Calculated properties

Formula, Symmetry, Case, Method, Remark, Result, experiment
ZnSb2O6, P-31m, -, DFT-LDA, -, computed Eg (direct) 1.954 eV, "ZnSb2O6 (P42/mnm): optical gap = 3.38 eV (the weak onset of a forbidden direct transition, at an unstated temperature, from a Tauc plot, on a single crystal)"
wurtzite MgTe, #186, -, HSE, -, computed Eg (direct) 3.303 eV; hole eff. mass (directional harmonic avg.) 0.468 m₀, "band gap = 3.49 eV (β, wurtzite, direct)"
MgZn2O3, #156, -, LDA (VWN), -, computed Eg (direct) 1.251 eV, "MgZn2O3 (alloy, P63mc): band gap = 3.99 eV (film, optical transmission)"
Y3Sc3Ga2N8, #160, -, HISS+SOC, -, computed Eg (direct) 2.493 eV; hole eff. mass (directional harmonic avg.) 0.585 m₀, -
Cl, #12, -, HSE06+D3(BJ), -, computed Eg (direct) 3.324 eV, -
C10H8N2, #14, -, non-SCC DFTB+LJ (tight binding), -, computed Eg (direct) 4.030 eV, -
B2SbAs, #8, +1% uniaxial strain along [100], evGW0@r2SCAN, -, computed Eg (direct) 1.252 eV, -
SnSi5C6, R3, -, HSE06@PBE, -, computed Eg (direct) 3.581 eV, -
gamma-glycine (C2H5NO2), -, at 4 GPa, HSE06+D3, -, computed Eg (direct) 6.895 eV; hole eff. mass (directional harmonic avg.) 3.218 m₀, C2H5NO2 (P31) at ambient pressure: optical gap = 4.86 eV (UV-vis transmission)
Na2TeO4, #139, -, HSE, -, computed Eg (direct) 3.503 eV, -
CH8AsN3O4, #14, at 2 GPa, DSH, -, computed Eg (direct) 8.118 eV, -
rock-salt YN, #225, -, WC, doubtful: the gap is so narrow that the bands may be crossed or inverted, computed Eg (direct) 0.472 eV, "smallest direct gap = 1.45 eV (powder, optical absorption edge)"
Y3NbO7, #62, -, DFT-LDA, -, computed Eg (direct) 3.030 eV, -
CsRbSnF6, #149, -, PBEsol0, -, computed Eg (direct) 8.448 eV, -
orpiment (As2S3), #14, -, TASK, -, computed Eg (direct) 2.867 eV, "As2S3 (phase not stated): smallest direct gap = 2.9 eV (single crystal, 10 K, strong direct-transition edge, optical absorption)"
C3H3BrN2O3, #11, -, HSEsol, -, computed Eg (direct) 4.282 eV, -